First-principles data

formula & symmetry & system & method & remark & result & experimental value \\
\hline
SrAgZnSi$_2$ & I$\bar{4}$m2 & - & BLYP & - & electronic DOS in a window of about ±0.4 eV centered on the Fermi energy 0.236 states/eV per atom & - \\
Cu3AsS4 & Pmn21 & Pb substituting for Cu (site 1 of 2), 1 in 12 & PBEsol & - & electronic DOS in a window of about ±0.4 eV centered on the Fermi energy 0.247 states/eV per atom & - \\
monoclinic ZrO$_2$(110) slab & P2$_1$/c & 10.9 Å film & HSE06 & - & computed E$_g$^dir 5.303 eV & bulk ZrO2 (monoclinic, P21/c): smallest direct gap 5.3 eV (electron energy loss spectroscopy) \\
La$_3$IrNi$_2$Sn$_3$(10$\bar{1}$0) slab & P$\bar{6}$2m & 12.8 Å film & r2SCAN & - & ⟨d$_{NN}$⟩ 2.792 Å; film thickness (nucleus to nucleus) 11.49 Å; shortest interatomic distance d$_{min}$ 2.628 Å & - \\
Cr$_2$C & R$\bar{3}$m & P$_\text{C}$ defect, 25% P & r2SCAN & - & lattice parameter a 2.982 Å; c-axis lattice parameter 12.09 Å; mean distance between the dopant and its 6 nearest neighbours 2.199 Å; volume change per atom 7.261 % & - \\
Sc$_3$InGaN$_5$ & R3m & Sn$_\text{In}$ defect, 1 in 4 & LDA & - & computed width of the largest electronic gap close to E$_F$ 0.413 eV; computed gap between the highest occupied and lowest unoccupied levels 0.000 eV & - \\
WO2Cl2 & Cc & sheet, 3 layers & r²SCAN+rVV10 & - & electron affinity 5.85 eV & - \\
NaHgSe & C2/m & neutral Na$_\text{Hg}$ defect, 24-atom cell & DD-r²SCANH & - & computed gap between the highest occupied and lowest unoccupied levels 1.450 eV; net spin magnetisation per cell 1 Bohr magnetons; maximum spin magnetic moment on a single atom 0.328 Bohr magnetons & - \\
BaTi$_2$HfO$_6$ & Pmn2$_1$ & Y$_\text{Ba}$ defect, 1 in 4 & HSE06 & doubtful: it includes the strain energy of another functional's geometry & energy of substitution -0.17 eV & - \\
NaLuSe$_2$ & R$\bar{3}$m & - & HSE06 & - & lattice parameter a 4.062 Å; c-axis lattice parameter 20.86 Å; density ρ 5.948 g/cm3; ⟨d$_{NN}$⟩ 2.874 Å; average nearest-neighbor distance around Se (CN = 6) 2.922 Å & - \\
Ca$_2$CrTaO$_6$ & C2/m & neutral V$_\text{Cr}$ defect, 40-atom cell & r2SCAN & not the ground state & net spin magnetisation per cell 6 Bohr magnetons; maximum spin magnetic moment on a single atom 2.048 Bohr magnetons & - \\
K2NiF4-type K$_2$ZnF$_4$(001) slab & - & 13.0 Å film & r²SCAN+D3(BJ) & - & IP 5.53 eV & - \\
wurtzite-derived ZnSiN$_2$ & - & Fe$_\text{Si}$ defect, 1 in 8 & BEEF-vdW & doubtful: it includes the strain energy of another functional's geometry & energy of substitution 4.89 eV & - \\
Ni$_4$Al & I4/m & - & HISS & - & computed band gap E$_g$ 0.00 eV & - \\
MgNiSn$_2$ & Cmmm & - & HSEsol & - & electronic DOS in a window of about ±0.4 eV centered on the Fermi energy 0.267 states/eV per atom & - \\
V$_6$SnGe & Pm$\bar{3}$ & neutral v$_\text{Ge}$ defect, 32-atom cell & PBEsol & - & electronic DOS in a window of about ±0.4 eV centered on the Fermi energy 1.285 states/eV per atom & - \\
ZnAlPS & R3m & - & PET-MAD-S 1.6+D3(BJ) (machine-learned potential) & without LO-TO splitting & highest optical phonon frequency at Γ 462 1/cm & - \\
VPO$_5$ & - & neutral v$_\text{V}$ defect in a sheet, 28-atom cell & PBEsol & doubtful & IP 7.89 eV & - \\
Sr3LaAg2Zn2 & Cm & - & BEEF-vdW & - & ΔH$_f$ -0.27 eV atom⁻¹ & - \\
Y3Fe4Ga4 & I-42m & neutral Y vacancy, 33-atom cell, from the pure elements & r2SCAN & doubtful: the cells may differ in a second way, such as a distortion that only some of them made, so their differences needn't come from the stated change & E$_{form}$ 2.06 eV & - \\
Mg$_3$La$_3$Au$_2$In & P31m & - & r2SCAN & - & electronic DOS in a window of about ±0.4 eV centered on the Fermi energy 0.714 states/eV per atom & - \\
SrH$_2$S$_2$ & P$\bar{3}$m1 & isolated sheet, 2 layers & HSEsol & - & computed E$_g$^dir 4.771 eV; m$_h$* (harmonic average over directions) 0.794 m_e & - \\
Fe$_3$Co$_2$Pt$_3$Ni$_4$ & Pm & Pd$_\text{Ni}$ defect (next to 4 Fe, 5 Ni and 3 Pt), 1 in 8 & PBEsol & - & electronic DOS in a window of about ±0.4 eV centered on the Fermi energy 0.840 states/eV per atom; spin polarization around the Fermi energy -44.48 %; net spin magnetisation per cell 30.97 Bohr magnetons; maximum spin magnetic moment on a single atom 2.951 Bohr magnetons & - \\
CuBiS2 & Fdd2 & (100) surface, 5.7 Å film & r2SCAN & - & E$_{surf}$ 0.42 J/m^2 & - \\
CaSb$_2$F$_{12}$ & P$\bar{1}$ & - & PET-MAD-S 1.6+D3(BJ) (machine-learned potential) & - & wavenumber of the lowest-lying optical phonon at the Brillouin zone centre (negative if imaginary) 49.02 1/cm & - \\
Sr$_3$SSe$_2$ & Immm & neutral V$_\text{Se}$ defect, 30-atom cell & TASK & - & net spin magnetisation per cell 0.014 Bohr magnetons; maximum spin magnetic moment on a single atom 0.001 Bohr magnetons & - \\
Ge$_3$Si$_3$N$_8$ & P$\bar{6}$ & Hf$_\text{Ge}$ defect, 1 in 6 & M05 & - & computed width of the largest electronic gap close to E$_F$ 5.827 eV; computed gap between the highest occupied and lowest unoccupied levels 5.827 eV & - \\
Sr$_2$In$_3$ & C2/m & Hg$_\text{In}$ defect (site 1 of 3), 1 in 18 & SevenNet-0 (machine-learned potential) & - & energy of substitution -0.07 eV & - \\
SrRh$_4$Si$_3$ & P4/mmm & neutral Si$_\text{Rh}$ defect, 32-atom cell & rev-vdW-DF2 & - & electronic DOS in a window of about ±0.4 eV centered on the Fermi energy 0.377 states/eV per atom & - \\
ScTiNi & P$\bar{6}$2m & Hf$_\text{Ti}$ defect, 1 in 9 & r²SCAN+rVV10 & - & electronic DOS in a window of about ±0.4 eV centered on the Fermi energy 0.755 states/eV per atom & - \\
In2Se & P63/mmc & (0001) surface, 5.6 Å film & HSEsol+SOC & - & IP 4.93 eV & - \\
InGaNSb & Pmn21 & (100) surface, 7.6 Å film & GAM & doubtful: it includes the strain energy of another functional's geometry & E$_{surf}$ 0.12 J/m^2 & - \\